## trigonal MgZnSe2 (P3m1, #156), +0.8% biaxial strain in the (0001) plane
GGA-PBEsol results
static dielectric constant: 8.9

## trigonal Mo3TiS5Se3 (P3m1, #156)
PBE+D3(BJ) results
volume: 18.3 Å³/atom

## orthorhombic antimony(III) selenide
r²SCAN+D3(BJ) results
lattice constant a: 12.01 Å
lattice constant b: 3.986 Å
lattice constant c: 11.53 Å
density: 5.783 g/cm³
mean distance to the nearest neighbour: 2.647 Å
shortest distance from Sb to its first shell of neighbours: 2.600 Å
observed: a = 11.775, b = 3.975, c = 11.626 Å (orthorhombic, 300 K, Pnma setting, powder XRD, on the paper's own axes), density = 5.84 g/cm³ (orthorhombic)

## Pt10PbSnSi2 (Pmmm)
PET-OMAD-S (machine-learned potential) results
volume: 15.9 Å³/atom

## trigonal InGaPAs (P3m1, #156), -1% uniaxial strain along [0001]
GGA-PBEsol results
lattice constant a: 4.072 Å
lattice constant c: 19.95 Å
density: 5.049 g/cm³
mean distance to the nearest neighbour: 2.447 Å
shortest distance from In to its first shell of neighbours: 2.512 Å
longest distance from In to its first shell of neighbours: 2.621 Å

## MgTiO3 (R-3), on the lattice of CdTiO3
GGA-PBEsol results
remark: doubtful
hole mass (harmonic mean over directions): 2.678 m_e

## orthorhombic AgAuSn8 (C222, #21)
GGA-PBEsol results
remark: doubtful: the k-mesh, or the interpolation on it, may be too coarse
lattice constant a: 6.508 Å
lattice constant b: 11.68 Å
lattice constant c: 6.561 Å

## monoclinic WMo5N6 (C2/m, #12)
PET-OMAD-S (machine-learned potential) results
shear modulus (Hill average): 200.8 GPa
Young's modulus (Hill average): 505.4 GPa
Poisson's ratio (Hill average): 0.259
longitudinal speed of sound in a polycrystal: 7.649 km/s
transverse speed of sound in a polycrystal: 4.364 km/s
elastic Debye temperature: 674.4 K

## tetragonal Al4P3As (P-4m2, #115)
GFN1-xTB (tight binding) results
remark: without LO-TO splitting
highest zone-center phonon: 421 cm-1

## baddeleyite-type titania (P2_1/c, #14)
GGA-PBE results
electron effective mass: 1.89 m_e
observed: TiO2 (anatase, I41/amd): electron mass = 1 m_e (approximate)

## WMoO6 (P4/mmm), P4/mmm order with 33% unlike pairs
GGA-PBEsol results
volume: 13.7 Å³/atom

## orthorhombic Hf2SiGe (Pmmm, #47)
PET-OMAD-S (machine-learned potential) results
shear modulus (Hill average): 40.29 GPa
Young's modulus (Hill average): 109.1 GPa

## wurtzite indium(III) antimonide
PET-OMat-S (machine-learned potential) results
volume: 36.5 Å³/atom
observed: InSb (F-43m): volume = 34.12 Å³/atom (diffraction)

## AgHgAsS3 (Cc)
MACE-MPA-0 (machine-learned potential) results
volume: 23.7 Å³/atom
observed: volume = 21.86 Å³/atom (diffraction)

## γ-TiCu
r²SCAN results
density of states within about 0.2 eV of the Fermi level: 0.578 states/eV per atom

## Sn2SSe3, 2D slab
HSEsol results
calculated smallest direct gap: 1.567 eV

## cubic BaSnO3 (Pm-3m)
HSE06 results
calculated band gap: 1.87 eV
observed: band gap = 3.1 eV (perovskite)

## tetragonal LuAgOS (I-4m2, #119)
GGA-PBE results
density: 7.765 g/cm³
lattice constant a: 5.146 Å
mean distance from the Lu site to its first shell of neighbours: 2.515 Å

## rhombohedral GeSi3C4 (R3m, #160)
GGA-PBEsol results
formation energy: 0.57 eV/atom

## YGaO3 (R32)
r²SCAN results
volume: 12.0 Å³/atom

## trigonal InAlP2 (P3m1, #156)
HSE06@PBE results
calculated smallest direct gap: 2.124 eV
observed: Al0.5In0.5P (alloy, F-43m): smallest direct gap = 2.69 eV (film, 5 K)

## Au3AgIn (P3m1)
PBE+D3 results
density of states within about 0.2 eV of the Fermi level: 0.329 states/eV per atom

## MnP-type iron(III) phosphide (Pnma, #62)
GGA-PBEsol results
lattice constant a: 5.099 Å
lattice constant b: 3.005 Å
lattice constant c: 5.709 Å
density: 6.593 g/cm³
mean distance to the nearest neighbour: 2.204 Å
shortest distance from P to its first shell of neighbours: 2.204 Å
observed: a = 5.197, b = 3.099, c = 5.794 Å (orthorhombic MnP-type, 300 K, Pnma setting, diffraction, on the paper's own axes), density = 6.07 g/cm³ (orthorhombic)

## Pb2BiPS6 (C2/m)
PET-OMat-S (machine-learned potential) results
volume: 23.6 Å³/atom

## monoclinic CdZnS2 (Pm, #6), +0.75% biaxial strain in the (001) plane
HSE06@PBE results
calculated smallest direct gap: 2.400 eV

## klockmannite copper monoselenide (P6_3/mmc, #194), at 10 GPa
PET-OMAD-S (machine-learned potential) results
volume: 17.5 Å³/atom
observed: CuSe (P63/mmc) at ambient pressure: volume = 19.31 Å³/atom (diffraction)

## tetragonal CsInNb2O7 (P4/mmm, #123)
GGA-PBE results
volume: 15.7 Å³/atom

## trigonal Ga3As2Sb (P3m1, #156)
GGA-PBEsol results
shear modulus (Hill average): 35.54 GPa
Young's modulus (Hill average): 89.35 GPa
elastic constant C11: 111.9 GPa
elastic constant C12: 39.50 GPa
elastic constant C13: 30.61 GPa
elastic constant C33: 126.3 GPa

## fcc gold
GGA-PBEsol results
bulk modulus: 177 GPa
observed: bulk modulus = 169 GPa (polycrystal, hard-drawn)

## zinc-blende carborundum, -0.5% biaxial strain in the (001) plane
SCAN results
volume: 10.3 Å³/atom
observed: unstrained SiC (F-43m): volume = 10.35 Å³/atom (diffraction)

## anti-PbCl2-type caesium selenide
GGA-PBE results
energy relative to the P63/mmc structure: -53.81 meV/atom

## rhombohedral LaLuAl2O6 (R32, #155)
GGA-PBE results
density: 7.182 g/cm³
mean distance to the nearest neighbour: 1.996 Å
lattice constant a: 5.350 Å
lattice constant c: 12.98 Å
mean distance from the Lu site to its 3 nearest neighbours: 2.239 Å